Simulation summary

* Ti2W3Ni in C2, at 2 GPa: DFT (PBEsol) volume 15 Å³ per atom
* Al5Ni3 in C2/m, biaxially strained by +1.5% in the (001) plane: DFT (PBEsol) volume 13 Å³ per atom
* Al2Cr in P6/mmm: PET-OMat-S (machine-learned potential) volume 14 Å³ per atom
* Sc2O3 in C2/m: rigid-ion Morse (force field) volume 12 Å³ per atom [measured: Sc2O3 (Ia-3): volume = 11.92 Å³/atom (diffraction)]
* Nb2Br7Cl in Cm: r2SCAN+rVV10 volume 28 Å³ per atom
* Mg4Y3Sr in P4/mmm: vdW-DF-cx volume 29 Å³ per atom
* Ga3InP2Sb2 in Cmm2, uniaxially strained by +1.5% along [100]: DFT (PBEsol) volume 26 Å³ per atom
* Pd8Cu in I4/mmm: r2SCAN meta-GGA volume 15 Å³ per atom
* stannite-type SnCdCu2Te4, uniaxially strained by -1.5% along [100]: r2SCAN meta-GGA volume 30 Å³ per atom
* C2MgN2Se2 in P2_1/c, pressure: 3 GPa: rVV10 volume 17 Å³ per atom
* Sn2Ir in Fm-3m, biaxially strained by -1.5% in the (110) plane: r2SCAN meta-GGA volume 21 Å³ per atom [measured: unstrained Sn2Ir (Fm-3m): volume = 21.22 Å³/atom (diffraction)]
* magnetite (Fe3O4) in Fd-3m, +1% uniaxial strain along [110]: r2SCAN meta-GGA volume 10 Å³ per atom [measured: unstrained Fe3O4 (Fd-3m): volume = 10.49 Å³/atom (diffraction)]
* Nb6HfC2N5 in Imm2: TM volume 11 Å³ per atom
* rock-salt indium monophosphide, pressure: 1 GPa: r2SCAN meta-GGA volume 21 Å³ per atom [measured: InP (F-43m) at ambient pressure: volume = 25.41 Å³/atom (diffraction)]
* Sc6O3N2 in C2/m: DFT (PBEsol) volume 12 Å³ per atom
* WC-type tantalum(III) nitride: MACE-MPA-0 (machine-learned potential) volume 11 Å³ per atom [measured: volume = 10.78 Å³/atom (diffraction)]
* Zr2BP in Cmcm: PET-OMat-S (machine-learned potential) volume 16 Å³ per atom
* Bi2Sr4O in I4/mmm: r2SCAN meta-GGA volume 32 Å³ per atom
* carbon diselenide (CSe2) in P6_3/mmc: DFT-LDA (remark: doubtful: it relaxed to a cell whose proportions differ from the given one's by over 8%) volume 16 Å³ per atom
* WHf6Si in Pm-3: r2SCAN meta-GGA volume 20 Å³ per atom
* RbAgCdS2 in P2/c: r2SCAN meta-GGA volume 27 Å³ per atom
* RaRbF6 in P3: r2SCAN+SOC volume 18 Å³ per atom
* Hf3Ge2SiN8 in R3m: DFT (PBEsol) volume 11 Å³ per atom
* Be2Cd3SSe4 in I-4m2: PET-OMat-S+D3(BJ) (machine-learned potential) volume 23 Å³ per atom
* orthorhombic lanthanum copper oxide, uniaxially strained by +1.5% along [010]: r2SCAN meta-GGA volume 14 Å³ per atom [measured: unstrained La2CuO4 (Cmce): volume = 13.63 Å³/atom (diffraction)]
* WC-type ruthenium monoboride, uniaxially strained by -1.6% along [11-20]: OFR2 volume 10 Å³ per atom
* AuAgCs2Se2 in P-6m2: HSE12 volume 32 Å³ per atom
* AlPt2 in Pmma, biaxially strained by -1% in the (100) plane: DFT (PBEsol) volume 14 Å³ per atom
* NiTiLa2O6 in R-3: PET-OMat-S (machine-learned potential) volume 12 Å³ per atom
* HgMg4Te5 in R-3m: r2SCAN meta-GGA volume 27 Å³ per atom
* Ga3Li in Pm-3m: DFT-LDA volume 15 Å³ per atom
* titanium disulphide (TiS2) in P4_2/nmc: rVV10 volume 24 Å³ per atom [measured: TiS2 (C2/m): volume = 39.12 Å³/atom (diffraction)]